First-principles data

| Crystal | Space group | Theory | Average volume per atom [Å3/atom] | experiment |
|---|---|---|---|---|
| CsNbB2O6 | Pmn21 | SCAN | 15 | volume 14.58 Å³/atom (diffraction) |
| weissbergite (thallium antimony disulfide) | P-1 | PBE+D3 | 26 | volume 26.66 Å³/atom (diffraction) |